Calculated properties

Al₂O₃ [Cmc2₁, #36]; r2SCAN; average Bader volume per Al atom: 3.6 Å^3; average Bader volume per O atom: 19.2 Å^3
CuC₂O₄·3H₂O [Pcca, #54]; r2SCAN+rVV10 shifted to the HSE06 gap; n (E ∥ a, λ = 589 nm): 1.72; real part of the refractive index for E ∥ b at 589 nm: 1.50; refractive index at 589 nm for light polarized along c: 1.51
C₆H₄B₂Cl₆N₂Se [C2/c, #15]; r2SCAN + SOC; spin-orbit-induced spin splitting in the valence band: 0.00 meV; linear-in-k valence-band spin-splitting parameter: 0.00 eV Å; conduction-band spin splitting: 0.00 meV; conduction-band spin-splitting coefficient α: 0.00 eV Å
AcCuSb2 [P4/nmm]; r2SCAN+rVV10; DOS at the Fermi level: 0.29 per eV per atom
AgSbSe₂ [C2/c, #15]; r2SCAN+rVV10 shifted to the HSE06 gap; real part of the refractive index for E ∥ b at 589 nm: 4.62; refractive index at 589 nm in a direction 13° from the a axis: 4.71; refractive index at 20° from [001] at a wavelength of 589 nm: 6.96
K₃Tl₃VBr₈ [R-3m, #166]; r2SCAN+U+rVV10; net magnetization: 0.064 T
defect chalcopyrite CdGa₂Te₄; r2SCAN shifted to the HSE06 gap + SOC; refractive index n (λ → ∞): 2.94; high-frequency dielectric constant: 8.63; refractive index n (λ = 589 nm): 3.46; long-wavelength refractive-index anisotropy: 0.003; 589 nm birefringence: 0.079; absorption threshold for vertical transitions at α = 1 μm⁻¹: 1.86 eV [experiment: refractive index = 3 (spectroscopic ellipsometry)]
HfPd₂Zn₃ [P6/mmm, #191]; r2SCAN; reflectance at a wavelength of 450 nm: 50 %; reflectance at a wavelength of 550 nm: 50 %; reflectance at a wavelength of 633 nm: 55 %; reflectance at a wavelength of 650 nm: 56 %
NiZrS₂ [Pnma, #62]; r2SCAN; Ni–S nearest-neighbor distance: 2.22 Å; Zr–S nearest-neighbor distance: 2.54 Å
LaMgNiZn2 [Imm2]; r2SCAN; imaginary dielectric function ε2 (interband only) at 0.5 eV: 83; imaginary dielectric function ε2 (interband only) at 0.75 eV: 55; imaginary dielectric function ε2 (interband only) at 1 eV: 38; imaginary dielectric function ε2 (interband only) at 1.25 eV: 28; imaginary dielectric function ε2 (interband only) at 1.5 eV: 17; imaginary dielectric function ε2 (interband only) at 2 eV: 18
SrAg₆In₂ [P4/mmm, #123]; r2SCAN; Ag–In nearest-neighbor distance: 2.77 Å; nearest-neighbour Ag–Ag distance: 2.84 Å; Sr–In nearest-neighbor distance: 3.60 Å
CsOH [Pnma]; r2SCAN; rigidity modulus: 11.0 GPa; E: 28.3 GPa; Poisson coefficient: 0.28; theoretical density: 4.47 g cm⁻³; B: 21.7 GPa; Ranganathan–Ostoja-Starzewski anisotropy index: 0.59